Crystal & Space group & System & Method & Remark & Volume [Å³ per atom] & expt. \\
\hline
tetragonal SiSe$_2$ (silicon diselenide) & I-42d & 6 GPa & r2SCAN meta-GGA & - & 22.2 & SiSe2 (Ibam) at ambient pressure: volume = 28.25 Å³/atom (diffraction) \\
CsMg4SbAs2 & P4/mmm & - & GGA-PBEsol & - & 28.2 & - \\
MoTiGaC & P-3m1 & - & r2SCAN meta-GGA & - & 13.4 & - \\
monoclinic ordered In$_{0.4}$Al$_{0.6}$N & C2/m & +1% isotropic strain within the (001) plane & PET-MAD-S 1.6+D3(BJ) (machine-learned potential) & - & 10.1 & - \\
rhombohedral Al$_5$Ga$_2$P$_7$ & R3m & - & GFN1-xTB (tight binding) & - & 21.7 & - \\
hexagonal CsCoCl$_3$ (cesium cobalt trichloride) & P6$_3$/mmc & - & r2SCAN meta-GGA & - & 27.2 & volume = 27.09 Å³/atom (diffraction) \\
triclinic C$_{14}$H$_{14}$N$_4$O$_6$ & P-1 & - & rVV10 & - & 8.8 & volume = 9.09 Å³/atom (100 K, diffraction) \\
Cu2Ga2SeTe3 & Fmm2 & - & r2SCAN meta-GGA & - & 25.9 & - \\
tetragonal Bi$_2$CuLiO$_2$S$_2$ & P-4m2 & - & MACE-MPA-0+D3(BJ) (machine-learned potential) & - & 15.8 & - \\
tetragonal ordered NaCdAs$_{0.5}$P$_{0.5}$ & P-4m2 & - & TPSS & - & 23.2 & - \\
orthorhombic BrI$_2$PbTl & Pmmm & 1 GPa & PET-OMAD-S (machine-learned potential) & - & 38.3 & - \\
orthorhombic Ge$_3$Ni$_2$Pd$_4$ & Amm2 & - & MACE-MPA-0 (machine-learned potential) & - & 14.5 & - \\
tetragonal AgAl$_5$Co$_4$ & P4/mmm & - & r2SCAN meta-GGA & - & 12.2 & - \\
orthorhombic Mo$_2$U & Cmcm & - & GGA-PBEsol & - & 17.9 & - \\
orthorhombic BaO$_3$Sr$_3$ & Imm2 & +1% isotropic strain within the (001) plane & HSE06 hybrid DFT & - & 27.8 & - \\
ZnPb4S3Se2 & I4/mmm & - & HSE06 hybrid DFT & - & 27.0 & - \\
Ca5P8 & C2/m & +2% biaxial strain in the (001) plane & SevenNet-0 (machine-learned potential) & - & 23.1 & - \\
hexagonal Ge$_3$SeTi$_5$ & P6$_3$/mcm & - & GGA-PBEsol & - & 15.6 & - \\
orthorhombic Ag$_2$BGaSe$_4$ & Ama2 & - & PET-MAD-S 1.6 (machine-learned potential) & doubtful: it relaxed to a cell whose proportions differ from the given one's by over 8% & 23.4 & - \\
CsAgGeF6 & P312 & - & PBE0 & - & 20.5 & - \\
hexagonal AlCoNb & P6$_3$/mmc & - & HSE12 & doubtful: a missing or small moment may come from starting with too little spin, or none & 13.8 & - \\
orthorhombic Cu$_2$O$_3$Sr & Cmmm & - & MACE-MPA-0 (machine-learned potential) & - & 13.7 & - \\
Cs2AgGeBr5Cl & I4mm & - & HSE06 hybrid DFT & - & 32.1 & - \\
C30H12O4 & P-1 & at 4 GPa & r²SCAN+D3(BJ) & - & 8.1 & C30H12O4 (P-1) at ambient pressure: volume = 9.88 Å³/atom (298 K, diffraction) \\